Simulation summary

| compound | symmetry | case | method | remark | result | expt. |
|---|---|---|---|---|---|---|
| Sc6O | P-31m | at 0.5 GPa | SCAN+rVV10 | - | density of states within about 0.2 eV of the Fermi energy 1.420 states/eV per atom | - |
| AgGaTe2O8 | C2/m | - | PBEsol | without LO-TO splitting | top zone-centre optical mode 801 cm⁻¹ | - |
| La$_2$NiCu | Amm2, No. 38 | - | PBEsol | - | unit-cell parameter a 4.400 Å; b-axis length 3.838 Å; cell length c 10.82 Å; D$_{calc}$ 7.269 g cm⁻³; average distance from each atom to its closest neighbor 2.752 Å | - |
| Ba2Cd3Ag | R-3m | on the lattice of Ba2Mg3Ag | r2SCAN | - | average distance from each atom to its closest neighbor 3.382 Å; Cd-site bond length averaged over the 6 nearest neighbours 3.213 Å | - |
| Ti$_2$Ag | I4/mmm, No. 139 | [100] axis strained uniaxially by +1% | PBEsol | - | lowest zone-centre optic mode frequency (negative when imaginary) 133.3 cm⁻¹ | - |
| LiKMoSe4 | I-4 | - | r2SCAN | without LO-TO splitting | top zone-centre optical mode 350 cm⁻¹ | - |
| H2HgNCl | Pmma | -0.5% uniaxial strain along [010] | HSE06+D3 | - | lowest zone-centre optic mode frequency (negative when imaginary) 39.29 cm⁻¹ | - |
| La$_2$Zr$_2$O$_5$Te$_2$ | I4/mmm, No. 139 | under 6 GPa | HSE06 | - | atomic volume 19.1 Å3/atom | - |
| Au$_3$Cu | P4/mmm, No. 123 | - | HSE06 | - | ΔE$_f$ -0.05 eV per atom | Au3Cu (phase not stated): formation enthalpy = -16.1 kJ/mol, or -0.0417 eV/atom (298 K) |
| CaLaCuGa | F$\bar{4}$3m, No. 216 | - | mBEEF | - | atomic volume 24.8 Å3/atom | - |
| Cu2ZnGeTe4 | I-4 | +2% uniaxial strain along [100] | SevenNet-l3i5 (machine-learned potential) | - | lowest zone-centre optic mode frequency (negative when imaginary) 50.64 cm⁻¹ | - |
| TiSi2O6 | P-31m | - | SevenNet-0 (machine-learned potential) | - | atomic volume 8.9 Å3/atom | - |
| B19 MoRh | Pmma, No. 51 | [010] axis strained uniaxially by +1.2% | PET-OMAD-S (machine-learned potential) | - | E(ε) − E(0) 2.186 meV/atom; axial stress under uniaxial loading (tensile positive) 4.096 GPa | - |
| TiVTa2O8 | Imm2 | - | WC | doubtful: it includes the strain energy of another functional's geometry | mixing energy relative to TiTaO$_4$ and VTaO$_4$ in the I41md structure -13.22 meV/atom | - |
| ZrPtS$_3$Te | P3m1, No. 156 | biaxially strained by +0.5% in the (0001) plane | rVV10 | - | atomic volume 23.6 Å3/atom | - |
| Ti$_5$NbCN$_5$ | P3m1, No. 156 | - | r2SCAN | - | ΔE$_f$ -1.68 eV per atom | - |
| LaZr$_2$Ga$_2$ | I4/mmm, No. 139 | - | PBEsol | - | product of resistivity and electron mean free path along the c direction 10.20 10⁻¹⁶ Ω m² | - |
| Pd$_2$CuZn | P$\bar{1}$, No. 2 | - | r2SCAN+SOC | - | density of states within about 0.4 eV of the Fermi energy 0.411 states/eV per atom | - |
| Cu$_5$Ga | Cmmm, No. 65 | - | PBEsol | - | incompressibility 157 GPa | - |
| Nb$_3$Ta$_2$Mo$_4$ | P$\bar{3}$m1, No. 164 | - | WC | doubtful | density of states within about 0.2 eV of the Fermi energy 0.689 states/eV per atom | - |
| HfTiWN3 | I4mm | - | WC | doubtful: it includes the strain energy of another functional's geometry | ΔE$_f$ -1.24 eV per atom | - |
| η-Mn$_3$N$_2$ | - | [001] axis strained uniaxially by -1.6% | r2SCAN | - | density of states within about 0.4 eV of the Fermi energy 0.307 states/eV per atom; maximum phonon frequency at Γ (simulation cell) 677.2 cm⁻¹; highest spin magnetic moment among all atomic sites 3.510 μ_B | unstrained Mn3N2 (I4/mmm): ordered moment = 3.4 μB (for Mn, 11 K, neutron powder diffraction) |
| TiCuZnIn | F$\bar{4}$3m, No. 216 | - | BEEF-vdW | doubtful: the average over energy may be far from the value at the Fermi level itself, and can even change the other way | density of states within about 0.2 eV of the Fermi energy 0.687 states/eV per atom | - |
| γ-Ge3N4 | Fd-3m | at 2.5 GPa | HSE06 | - | theoretical E$_g$ 3.48 eV | - |
| MnCo$_2$Sn | Fm$\bar{3}$m, No. 225 | sheared by +3.38% between the [110] and [001] axes | r2SCAN | - | theoretical E$_g$ 0.00 eV | - |
| Sb$_2$S$_2$Se | R$\bar{3}$m, No. 166 | under 4.5 GPa | optPBE-vdW | - | lowest zone-centre optic mode frequency (negative when imaginary) 62.23 cm⁻¹ | - |
| BaCaIrAgN | Imma, No. 74 | - | LDA | - | density of states within about 0.4 eV of the Fermi energy 0.357 states/eV per atom; maximum phonon frequency at Γ (simulation cell) 923.1 cm⁻¹ | - |
| Rb$_2$MgHgF$_6$ | Fm$\bar{3}$m, No. 225 | - | WC | - | ΔE$_f$ -2.80 eV per atom | - |
| RuO2 | P42/mnm | +3% biaxial strain in the (110) plane | PBEsol | - | density of states within about 0.2 eV of the Fermi energy 0.625 states/eV per atom; E(ε) − E(0) 37.22 meV/atom; mean in-plane stress (negative in compression) 18.14 GPa | - |
| ScGa$_2$ | Cmcm, No. 63 | - | r2SCAN | - | D$_{calc}$ 5.568 g cm⁻³; average distance from each atom to its closest neighbor 2.769 Å; unit-cell parameter a 4.218 Å; b-axis length 14.05 Å; cell length c 3.711 Å; Ga-site bond length averaged over the 8 nearest neighbours 2.863 Å | - |
| Ba$_2$SrCd$_2$ | P$\bar{3}$m1, No. 164 | - | PBEsol | - | atomic volume 40.1 Å3/atom | - |
| Hf$_2$SiO | P6$_3$/mmc, No. 194 | (0001) in-plane biaxial strain of +1.5%, no out-of-plane cell relaxation | r2SCAN | - | density of states within about 0.2 eV of the Fermi energy 0.287 states/eV per atom; E(ε) − E(0) 7.414 meV/atom; mean in-plane stress (negative in compression) 5.272 GPa | - |